When H2CdO2 (P-3m1) is calculated with HSE06@PBE, the theoretical band gap is 3.31 eV. In experiments on H2CdO2 (P-3m1), the band gap is 4.45 eV (nanostructure, 40 nm, optical absorption). We ran GW (G₀W₀@PBE) on InScN₂ (R-3m) (+1.5% (0001) biaxial strain) and found that its theoretical band gap is 2.77 eV. When Sn₄TaS₁₀ (P-3m1) (+1.6% uniaxial deformation along [1-100], cell otherwise fixed) is calculated with r2SCAN meta-GGA, the theoretical band gap is 0.00 eV. We ran DFT (PBE) on Fe5Ni2 (C2/m) (-2.4% biaxial strain in the (001) plane) and found that its theoretical band gap is 0.00 eV. When SrKCO₃F (P-6m2) (under uniaxial strain of +0.75% in the [0001] direction) is calculated with HSE06@PBE, the theoretical band gap is 5.97 eV. When unstrained SrKCO3F (P-6m2) is measured, the optical gap is 6.36 eV (single crystal, UV transmission cut-off wavelength). We ran r2SCAN meta-GGA on Ti₃Zr₂N₅ (C2/m) (+1.5% (001) biaxial strain) and found that its theoretical band gap is 0.00 eV. We ran DFT (PBEsol) on Ru₃LaSi₂ (P6/mmm) (+3% (0001) biaxial strain) and found that its theoretical band gap is 0.00 eV. Experiment gives unstrained Ru3LaSi2 (phase not stated) a band gap of 0 eV (a metal, no gap). We ran GW (G₀W₀@PBEsol) on Zn₂MgS₂Se (P3m1) (-3% (0001) biaxial strain) and found that its theoretical band gap is 2.56 eV. When HfSi₂O₆ (C222) (under 2 GPa pressure) is calculated with HSEsol, the theoretical band gap is 6.66 eV. When AlBAs₂ (R3m) is calculated with DFT (PBEsol), the theoretical band gap is 0.35 eV. We ran r2SCAN meta-GGA on CsCl-type TlMg (+1.5% (001) biaxial strain) and found that its theoretical band gap is 0.00 eV. When unstrained TlMg (Pm-3m) is measured, the band gap is 0 eV (a metal, no gap). When Ti₃Sr₂BaO₉ (P4/mmm) (+1.6% (001) biaxial strain, out-of-plane dimension fixed) is calculated with HSE03, the theoretical band gap is 2.81 eV. When LuSc3Ga2Al2O12 (R3) (+2.4% uniaxial strain along [0001]) is calculated with r2SCANh, the theoretical band gap is 5.71 eV. We ran GW (G₀W₀@PBE) on cubic barium zirconium oxide (initial structure: P4mm) and found that its theoretical band gap is 4.61 eV. Measurements on it find a band gap of 5.0 eV (perovskite, powder, optical spectroscopy). We ran HSE06 hybrid DFT on Mg₂GeZnO₄ (Amm2) (at the lattice parameters of Mg₂CdZnO₄) and found that its theoretical band gap is 2.17 eV. When cubic SrTiO3 (Pm-3m) (+1.6% biaxial strain in the (110) plane) is calculated with MS2, the theoretical band gap is 2.08 eV. In experiments on unstrained SrTiO3 (perovskite, Pm-3m), the band gap is 3.25 eV (ellipsometry). When HfNF (F-43m) (under uniaxial strain of -2.4% in the [111] direction) is calculated with r2SCAN+D3(BJ)-ATM, the theoretical band gap is 4.42 eV. We ran PBE+D2 on MnTiSe2Br2 (Pmm2) and found that its theoretical band gap is 0.00 eV. When a sheet of Sn2SSe (+2.4% uniaxial strain along a shortest lattice vector, other dimensions held) is calculated with WC, the theoretical band gap is 0.83 eV. We ran DFT (PBE) on 6H-zinc monosulfide (-4.5% uniaxial deformation along [0001], cell otherwise fixed) and found that its theoretical band gap is 2.10 eV. When unstrained ZnS (6H, P63mc) is measured, the band gap is 3.84 eV. When NbW₃S₄Te₄ (Pm) is calculated with r2SCAN+D3(BJ), the theoretical band gap is 0.00 eV. We ran HSE06 hybrid DFT on Ti₂CaPbO₆ (P4/mmm) (at the lattice parameters of PbCaZr₂O₆) and found that its theoretical band gap is 2.78 eV. We ran HSE06@PBE on Mg2Cd2CaZnS6 (Cm) and found that its theoretical band gap is 3.10 eV. When GaCuSSe (Pmm2) (+2% (001) biaxial strain) is calculated with DFT (PBE), the theoretical band gap is 0.00 eV. As measured, unstrained GaCuSSe (I-42d) has a band gap of 2.08 eV (experimental value quoted from Samanta). When MoZrO₆ (Pmm2) (-1% (100) biaxial strain) is calculated with RPBE, the theoretical band gap is 0.00 eV. We ran mBJ on Sn3SiO8 (R-3) (+0.8% biaxial strain in the (0001) plane) and found that its theoretical band gap is 2.49 eV. When Sn2GeSi5 (Cm) is calculated with DFT (PBEsol) (remark: doubtful: the gap is so narrow that the bands may be crossed or inverted), the theoretical band gap is 0.03 eV. We ran HSEsol on copper(I) gallium oxide (CuGaO₂) (P3m1) and found that its theoretical band gap is 0.00 eV. In experiments on CuGaO2 (phase not stated), the optical gap is 3.6 eV (direct absorption edge, at F and L points). We ran HSEsol on B20 iron monosilicide (remark: doubtful: the step to a band edge, which was taken from another method's bands, may not hold here) and found that its theoretical band gap is 1.37 eV. In the lab, it shows a band gap of 0.06 eV (ε, B20). We ran DFT (PBEsol) on Sn₂Co₃S₂ (R-3m) and found that its theoretical band gap is 0.00 eV. Measurements on it find a band gap of 0 eV (a metal, no gap). When Sn₄S₂SeTe (Pm) (+1% (100) biaxial strain) is calculated with PBE0@PBE, the theoretical band gap is 1.52 eV. When 19H-carborundum (+4.5% uniaxial deformation along [0001], cell otherwise fixed) is calculated with GFN1-xTB (tight binding), the theoretical band gap is 2.19 eV. As measured, unstrained SiC (8-layer polytype, P63mc) has a band gap of 2.8 eV (optical).